Calculations on Cd2Al3InO8 [R-3m] with TPSS (remark: doubtful: it includes the strain energy of another functional's geometry) yield an E_f of -2.24 eV/atom.

With DFT-HSE06, we obtain for fischesserite Ag3AuSe2 (remark: doubtful: it includes the strain energy of another functional's geometry) an E_f of -0.18 eV/atom. When it is measured, the formation enthalpy is -77.17 kJ/mol (powder, 298.15 K, EMF of solid-state galvanic cells).

With DFT-PBEsol, we obtain for Pb8Cd2Te3SSe6 [Pm, #6] an E_f of -0.46 eV/atom.

Calculations on ScBN2 [C2/m] with rev-vdW-DF2 (remark: doubtful: it includes the strain energy of another functional's geometry) yield an E_f of -1.30 eV/atom.

Calculations on TlP5 [Pmc21] with PET-OMat-S (machine-learned potential) yield an E_f of -0.04 eV/atom.

With DFT-r2SCAN, we obtain for ZrSnSe4 [Imm2, #44] (remark: doubtful: it includes the strain energy of another functional's geometry) an E_f of -0.94 eV/atom.

With DFT-r2SCAN, we obtain for K2NaSbO4 [I-4, #82] (remark: doubtful: it includes the strain energy of another functional's geometry) an E_f of -1.76 eV/atom.

Calculations on Sc2ZrNi4Si4 [Immm, #71] with rSCAN (remark: doubtful: it includes the strain energy of another functional's geometry) yield an E_f of -0.89 eV/atom.

With DFT-PBEsol, we obtain for RuRh2Ga3 [P4/mmm, #123] an E_f of -0.61 eV/atom.

With DFT-PBEsol, we obtain for trimagnesium dinitride [R-3c, #167] an E_f of -0.77 eV/atom. Experiment gives Mg3N2 (Ia-3) a formation enthalpy of -461.1 kJ/mol (298 K).

With r²SCAN+SOC, we obtain for TaWMo2 [Imm2] (remark: doubtful: it includes the strain energy of another functional's geometry) an E_f of -0.13 eV/atom.

Calculations on Ca2HfZr3Ir4 [C222, #21] with DFT-r2SCAN yield an E_f of -0.82 eV/atom.

With DFT-PBEsol, we obtain for Hg2Zn2S3Se [Cm, #8] an E_f of -0.47 eV/atom.

Calculations on Hf2MnRh [P4/mmm, #123] with DFT-PBEsol yield an E_f of -0.59 eV/atom.

With DFT-HSE06, we obtain for dialuminum tritelluride [I4_1md, #109] an E_f of -0.57 eV/atom. In the lab, Al2Te3 (phase not stated) shows a formation enthalpy of -76.2 kcal/mol, or -0.661 eV/atom (298 K, calorimetry).

Calculations on CaBiSe2Br [C2/m, #12] with PET-OMat-S+D3(BJ) (machine-learned potential) yield an E_f of -1.27 eV/atom.